Calculated properties

With mBJ, we obtain for W2S3Te (space group Imm2) (+1% uniaxial strain along [100]) a hole effective mass (harmonic mean over directions) of 2.276 m0.
With DFT-PBEsol, we obtain for MoNbSe2S2 (space group P3m1) (P3m1 ordering, 40% unlike pairs) a calculated electronic band gap of 0.00 eV.
With PBE+D3, we obtain for a 2D slab of GaS an electron affinity of 3.70 eV.
With CHGNet 0.3.0 (machine-learned potential), we obtain for Ni2BaAs2 (space group C2/m) (under biaxial strain of +1% in the (001) plane) a V/N of 20.5 A^3/atom.
Calculations on CaLi4B2O6 (space group Pnnm) (under biaxial strain of +1.5% in the (100) plane) with DFT-PBE yield a V/N of 10.4 A^3/atom.
Calculations on Rh5B4 (space group P63/mmc) (-1.5% [11-20] uniaxial strain) with DFT-PBEsol yield a V/N of 10.7 A^3/atom. As measured, unstrained Rh5B4 (P63/mmc) has a volume of 10.72 Å³/atom (diffraction).
With PBEsol+U, we obtain for α-MoNa2O4 a V/N of 13.4 A^3/atom. In the lab, it shows a volume of 13.50 Å³/atom (298 K, diffraction).
With HSE06@PBE, we obtain for HfSn2S6 (space group P-3m1) a calculated minimum vertical band gap of 2.484 eV.